Calculated properties

Task: estimate the MS0 result for Rb2PdO2(010) surface (Immm) (12.3 Å film).
Answer: valence band maximum below the vacuum level 2.23 eV

Q: What does WC give for KBaVF6 (P3m1)?
A: The largest local magnetic moment (spin contribution) is 1.797 μB.

Q: What does mBEEF give for a neutral hydrogen interstitial defect in HfPt4Se10 (P-3m1) (45-atom cell, from the pure elements) (remark: doubtful: it includes the strain energy of another functional's geometry)?
A: The defect formation energy is 1.22 eV.

Q: What does DFT-r2SCAN give for WPd8 (I4/mmm)?
A: The volume is 14.9 A^3/atom.

Task: estimate the DFT-r2SCAN result for a film with its surfaces parallel to the (10-10) planes of Mg2Ir3Sb (about 8 Å thick (on the ordered crystal's own axes), with Zn for the outermost Mg).
Answer: DOS within ~0.2 eV of E_F 0.573 states/eV per atom

Q: What does RS-DDH give for LiNb3O8 (P1)?
A: The theoretical largest spacing between adjacent energy levels near the Fermi level is 4.370 eV and the theoretical energy gap between occupied and unoccupied states is 4.370 eV.
In experiments on LiNb3O8 (P21/c), the band gap is 3.76 eV (powder, diffuse reflectance).

Q: What does DFT-HSE06 give for beta-RbCuC2?
A: The volume is 25.9 A^3/atom.
As measured, RbCuC2 (P4/mmm) has a volume of 24.47 Å³/atom (diffraction).

Q: What does HSE06+D3(BJ) give for a two-dimensional (2D) nanosheet of ordered Sb2SSe0.5Te1.5 (Cm) (2 layers) (remark: doubtful)?
A: The valence band maximum below the vacuum level is 6.29 eV.